DFT results

BiSbSe₂Te, phosphorus atom occupying a tellurium lattice site in a sheet, 1 out of 7 by hybrid DFT (HSE06) → calculated widest gap near the Fermi level 0.985 eV, largest spin moment on one atom 0.064 μB
A-lanthana, ε_biaxial = +1.5%, strain plane (0001) by DFT-PBEsol → calculated widest gap near the Fermi level 3.645 eV, calculated gap between filled and empty levels 3.645 eV; vs measured: unstrained La2O3 (P-3m1): band gap 5.4 eV (single crystal, optical absorption edge)
GaAlN₂ (R3̄m, rhombohedral), germanium atom occupying a gallium lattice site, 25% Ge doping by DFT (LDA) → calculated widest gap near the Fermi level 0.321 eV, calculated gap between filled and empty levels 0.000 eV
NbTaO₅ (Pmc2₁, orthorhombic), nitrogen atom occupying an oxygen lattice site (site 1 of 5), 10% N doping by HSE06@PBE (remark: doubtful) → calculated widest gap near the Fermi level 1.457 eV